[HSE] Ta₂ZrTiN₄ (space group Pmm2, #25): calculated energy gap = 0.00 eV
[PBEsol+DMFT] CoWZrSi₂ (space group F222, #22): calculated energy gap = 0.00 eV
[HSE] Cu₂SrBaAs₂ (space group P3̄m1, #164) (remark: doubtful): calculated energy gap = 0.42 eV
[LDA] TiZr₂S₃H₃Br₃ (space group Cm, #8): calculated energy gap = 1.28 eV
[HSE12+SOC] Ga₂ZnCuLa (space group I4̄m2, #119): calculated energy gap = 0.00 eV
[LDA] SrHOI (space group P63mc): calculated energy gap = 3.48 eV
[HISS] Sc₂Hg₂Cu₂TeS₅ (space group P1, #1): calculated energy gap = 1.92 eV
[HSE] TlGaSSe (space group C2/m): calculated energy gap = 0.93 eV
[DD-PBE0] AuKCl₂ (space group C2/m, #12): calculated energy gap = 7.32 eV
[HSE] Au₃Rb₂CsBr₆ (space group C2/m, #12): calculated energy gap = 4.46 eV
[TASK] YInAl2N4 (space group I-4), +4.5% biaxial strain in the (001) plane: calculated energy gap = 2.67 eV
[HSE] ordered ZnS₀.₄Se₀.₆ (space group Imm2, #44), uniaxial strain ε = +1.2% along [010]: calculated energy gap = 2.64 eV [lab value: ZnS0.4Se0.6 (alloy, F-43m): band gap = 2.83 eV (film, optical transmittance)]